First-principles data

When CdZn3Se4 (P-43m) is calculated with GLLB-SC, the hole eff. mass (directional harmonic avg.) is 0.271 m0. We ran WC on a sheet of InI and found that its hole eff. mass (directional harmonic avg.) is 0.282 m0. When ordered Ga0.8Al0.2Sb (I-4m2) is calculated with DFT-LDA, the hole eff. mass (directional harmonic avg.) is 0.059 m0, the VRH shear modulus G is 34.09 GPa, the polycrystalline Young's modulus (Hill) is 85.03 GPa, the C11 is 107.2 GPa and the C12 is 20.82 GPa. When the lead cadmium selenide Pb3CdSe4 (C2/m) (ε_biax = +1.5% in the (100) plane) is calculated with rSCAN, the hole eff. mass (directional harmonic avg.) is 0.256 m0, the energy difference ΔE with respect to the unstrained lattice is 2.832 meV atom⁻¹ and the average in-plane stress (σxx + σyy)/2 (tensile > 0) is 1.089 GPa. When GaAl3O6 (Cm) (+1.6% uniaxial strain along [001]) is calculated with GLLB-SC, the hole eff. mass (directional harmonic avg.) is 3.599 m0. We ran GGA-PBE on ordered ZnSe0.5Te0.5 (Pm) (ε_biax = -1.5% in the (001) plane) and found that its hole eff. mass (directional harmonic avg.) is 0.229 m0. When cubic CsPbBr3 is calculated with AM05, the hole eff. mass (directional harmonic avg.) is 0.158 m0. When CsPbBr3 (Pnma) is measured, the hole mass is 0.24 m_e (single crystal, angle-resolved photoelectron spectroscopy). When GaB5N4P2 (Amm2) (at 4.5 GPa) is calculated with PBE+D3, the hole eff. mass (directional harmonic avg.) is 0.360 m0. When H-LaBO3 (P21/m) (-2% uniaxial strain along [001]) is calculated with PBE+D3, the hole eff. mass (directional harmonic avg.) is 1.418 m0, the energy difference ΔE with respect to the unstrained lattice is 1.059 meV atom⁻¹ and the σ (uniaxial, tension positive) is -1.274 GPa. When InScY4N6 (P-6m2) is calculated with rVV10, the hole eff. mass (directional harmonic avg.) is 0.256 m0. When zinc-blende AlSb (ε_biax = +2% in the (001) plane) is calculated with SCAN, the hole eff. mass (directional harmonic avg.) is 0.173 m0, the energy difference ΔE with respect to the unstrained lattice is 6.206 meV atom⁻¹ and the average in-plane stress (σxx + σyy)/2 (tensile > 0) is 1.660 GPa. As measured, unstrained AlSb (zincblende, F-43m) has a hole mass of 0.4 m_e (300 K). When ZrSi3O8 (C2) is calculated with GGA-PBEsol (remark: doubtful), the hole eff. mass (directional harmonic avg.) is 2.342 m0. We ran r2SCAN+D4 on GaAlSb2 (Pmn21) and found that its hole eff. mass (directional harmonic avg.) is 0.141 m0, its VRH shear modulus G is 33.88 GPa, its polycrystalline Young's modulus (Hill) is 84.68 GPa, its polycrystalline Poisson's ratio ν (Hill average) is 0.250 and its calculated Vickers hardness (empirical relation) is 5.116 GPa. As measured, Al0.5Ga0.5Sb (alloy, F-43m) has a Knoop hardness of 335 kgf/mm² (polycrystal). We ran r2SCAN+rVV10 on ordered In1.5Ga0.5O3 (R3) (ε_biax = +2.4% in the (11-20) plane) (remark: doubtful) and found that its hole eff. mass (directional harmonic avg.) is 3.166 m0. We ran SCAN on rhombohedral perovskite KNbO3 (ε_biax = +2% in the (0001) plane) (remark: doubtful) and found that its hole eff. mass (directional harmonic avg.) is 1.675 m0. When Ge2O3 (P21/c) is calculated with LAK, the hole eff. mass (directional harmonic avg.) is 1.746 m0.